tetragonal KN3 (I4/mcm, no. 140) by HSE06+D3 -> formation energy per atom -0.16 eV atom⁻¹ [experimental value: formation enthalpy = -0.33 kcal/mol]
YNiSb (F-43m, no. 216), geometry optimized with r2SCAN by CAM-B3LYP -> computed minimum direct band gap 3.54 eV
β-CdTeO3 (Pnma), on the r2SCAN structure by CAM-B3LYP -> computed bandgap 6.79 eV [experimental value: CdTeO3 (phase not stated): band gap = 3.9 eV (direct)]
CrCl2 (Pnnm, no. 58) by RPBE (remark: it relaxed far from the starting structure) -> m_spin(Cr) 3.35 μ_B [experimental value: ordered moment = 3.86 μB (distorted rutile, for Cr)]
cubic ThO2 by LAK -> V/N 15.1 Å³ per atom [experimental value: volume = 14.57 Å³/atom (diffraction)]
tetragonal U3Si by PBE+D3 -> formation energy per atom -0.26 eV atom⁻¹ [experimental value: formation enthalpy = -105 kJ/mol (at 298 K, by calorimetry)]
KCu3S2 (C2/m, no. 12) by LAK -> formation energy per atom -0.61 eV atom⁻¹
NaCl-type LiI, structure from r2SCAN with the rVV10 vdW correction by r2SCAN with spin-orbit coupling, by independent particles and with the shift to HSE06's gap -> electronic dielectric constant 4.10 [experimental value: electronic permittivity = 3.8 (tabulated)]
Ba6Al4(B6O13)(B6O14)(BO3)2 (P-1) by revPBE+D3 -> lattice parameter a 7.061 Å, b-axis length 13.944 Å, c-axis length 14.823 Å, α 86.56 degrees, crystallographic angle β 88.95 degrees, γ 83.31 degrees
pyrite-type ZnS2 by DFT-LDA -> lattice parameter a 5.828 Å [experimental value: a = 5.954 Å]
Y2Mo4O15 (P2_1/c, no. 14) by GGA-PBE -> lattice parameter a 7.016 Å, b-axis length 9.656 Å, c-axis length 10.730 Å, crystallographic angle β 104.60 degrees [experimental value: a = 6.811, b = 9.583, c = 10.512 Å (monoclinic, single crystal, 293 K, single-crystal X-ray diffraction, on the paper's own axes)]
LiZnP (F-43m) by RPBE -> V/N 16.4 Å³ per atom [experimental value: volume = 16.08 Å³/atom (diffraction)]
AsSeI (P2_1/c, no. 14) by HSE06+D3 -> lattice parameter a 8.613 Å, b-axis length 3.980 Å, c-axis length 12.658 Å, crystallographic angle β 130.04 degrees
Ba6SbB3S12 (P21/c) by revPBE+D3 -> V/N 24.8 Å³ per atom [experimental value: volume = 25.59 Å³/atom (293 K, diffraction)]
α-TiAu by HSE -> lattice parameter a 3.289 Å, c-axis length 6.178 Å [experimental value: a = 3.335, c = 6.028 Å]
olivine-type BeAl2O4 by PBE+D3 -> bulk elastic modulus 222 GPa [experimental value: bulk modulus = 240 GPa (chrysoberyl, single crystal, 298 K, adiabatic)]
perovskite EuMnO3 by PBEsol, at 300 K with vibrations, on the crystal relaxed again in that -> V/N 11.2 Å³ per atom [experimental value: volume = 11.67 Å³/atom (diffraction)]
A15 Nb3Al (Pm-3n, no. 223) by PBE0 -> V/N 17.1 Å³ per atom
wurtzite ZnO (P63mc) by vdW-DF-cx -> isotropic shear modulus 38.8 GPa, E_iso 107 GPa, isotropic transverse contraction ratio 0.374, elastic modulus C11 196 GPa, elastic modulus C12 121 GPa, elastic modulus C13 106 GPa [experimental value: shear modulus = 46.3 GPa (zincite, 298 K, isotropic average, constant electric field), Young's modulus = 122 GPa (hexagonal, 293 K, polycrystal average from single-crystal data), Poisson's ratio = 0.345 (isotropic average of measured elastic constants), C11 = 209.7 GPa (zincite, single crystal, 298 K), C12 = 121.1 GPa (single crystal, 300 K), C13 = 105.1 GPa (single crystal, 300 K)]
RuO2 (P4_2/mnm, no. 136) by BLYP (remark: without LO-TO splitting) -> highest Γ-point phonon frequency 650 cm⁻¹ [experimental value: highest zone-centre phonon = 716 cm⁻¹ (rutile, single crystal, B2g, highest of Raman-active modes only, Raman scattering)]
Na3MoO4Cl (P4/nmm, no. 129) by MS2 -> lattice parameter a 7.455 Å, c-axis length 5.301 Å [experimental value: a = 7.494, c = 5.341 Å (296 K, diffraction)]
alpha-Na2B4O7 (P-1, no. 2) by AM05 -> V/N 11.8 Å³ per atom [experimental value: volume = 11.34 Å³/atom (298 K, diffraction)]
NaCl-type LaSb by AM05 -> computed bandgap 0.00 eV [experimental value: band gap = 0 eV (NaCl type, a metal, no gap)]
In (I4/mmm) by GGA-PBEsol -> bulk elastic modulus 45 GPa [experimental value: bulk modulus = 39.6 GPa (isothermal)]